Computed values

Experiment gives TiB (Pnma) a = 6.14, b = 3.06, c = 4.57 Å (polycrystal, Debye-Scherrer X-ray powder diffraction, on the paper's own axes). rev-vdW-DF2 predicts that titanium monoboride (TiB) (Pnma, No. 62) has an a-axis lattice constant of 6.091 Å, a unit-cell parameter b of 3.043 Å and a cell length c of 4.547 Å.
In experiments on Fe3O4 (Fd-3m), the highest zone-centre phonon is 668 cm⁻¹ (inverse spinel, A1g Raman mode, Raman spectroscopy). rev-vdW-DF2 predicts that magnetite (iron(II,III) oxide) (remark: without LO-TO splitting) has a highest optical phonon frequency at Γ of 613 cm-1.
Measurements on ZrFe2 (Fd-3m) find a bulk modulus of 129 GPa (polycrystal, sound velocities). vdW-DF2 predicts that C15 ZrFe$_{2}$ (Fd$\bar{3}$m, No. 227) has an incompressibility of 134 GPa.
LAK predicts that Cu2MnIn (Fm-3m) has an enthalpy of formation of -0.05 eV per atom.
Measurements on CaZrO3 (Pnma) find a volume of 12.87 Å³/atom (diffraction). r2SCAN gives orthorhombic calcium zirconate (Pnma, No. 62) a mean atomic volume of 12.9 Å³ per atom.
In experiments on SnO2 (P42/mnm), the highest zone-centre phonon is 782 cm⁻¹ (rutile, single crystal, B2g, Raman active). PET-OMat, harmonic, on a structure that the potential relaxed and DFT didn't gives rutile tin dioxide (P4$_{2}$/mnm, No. 136) (remark: without LO-TO splitting) a highest optical phonon frequency at Γ of 704 cm-1.
MS2 predicts that cerium vanadate (CeVO$_{4}$) (I4$_{1}$/amd, No. 141) has a magnetic moment of 0.17 Bohr magnetons per atom.
Measurements on BaO2 (I4/mmm) find a volume of 16.33 Å³/atom (diffraction). revPBE gives tetragonal BaO2 (I4/mmm) a mean atomic volume of 17.6 Å³ per atom.